r2SCAN run on Ti₄Si₃Ge [No. 65], +1.2% shear strain between [010] and [001] finished: mean density of states in a window of roughly ±0.2 eV centred on EF = 0.492 states/eV per atom
PBEsol run on CuFePt₂F₁₂ [No. 2], -0.75% uniaxial strain along [100] finished: mean atomic volume = 13 Å3/atom
PBE run on open-framework Si (Si24), -0.75% biaxial strain in the (001) plane finished: unit-cell edge length a = 3.828 Å, cell length b = 10.68 Å, lattice constant c = 12.82 Å, D_calc = 2.136 g cm⁻³, average nearest-neighbor distance = 2.343 Å, shortest Si–neighbor distance in the first coordination shell = 2.337 Å; vs expt.: Si (Cmcm): a = 3.818, b = 10.692, c = 12.637 Å (powder X-ray diffraction, on the paper's own axes); unstrained Si (Si24, Cmcm): density = 2.163 g/cm³
vdW-DF2 run on Ti₃VB₄ [No. 6], +3% biaxial strain in the (001) plane finished: mean atomic volume = 11 Å3/atom
r2SCAN run on MoSi2-type Hf2Cu [I4/mmm], -0.8% biaxial strain in the (001) plane finished: out-of-plane strain normal to (001) = 0.883 %
PBE run on chalcopyrite-type LiPN₂, -1% biaxial strain in the (001) plane finished: me* = 0.45 m_e
WC run on Ta₂NbSi₆ [No. 21], -1.5% biaxial strain in the (001) plane (remark: doubtful: it includes the strain energy of another functional's geometry) finished: strain energy Es = 0.690 meV per atom
PBEsol run on RhCo [No. 166] finished: unit-cell edge length a = 2.613 Å, lattice constant c = 12.52 Å, D_calc = 10.89 g cm⁻³, average nearest-neighbor distance = 2.575 Å, shortest Rh–neighbor distance in the first coordination shell = 2.575 Å, maximum distance from Rh to its first-shell neighbors = 2.613 Å
PBEsol+D3(BJ) run on RbBr [Pm-3m], -2% biaxial strain in the (001) plane finished: strain energy Es = 4.054 meV per atom, mean in-plane stress (negative in compression) = -1.014 GPa
LAK run on PbAl₂HfO₆ [No. 123] finished: me* = 0.58 m_e
PBEsol run on W₃Ge₂Si₄ [No. 42], -0.8% biaxial strain in the (010) plane finished: calculated VBM–CBM gap = 0.0 eV
PBE run on CaSi [No. 63], on the lattice of SrSi finished: mean density of states in a window of roughly ±0.2 eV centred on EF = 0.453 states/eV per atom, ⟨vF⟩ = 3.755 10⁵ m/s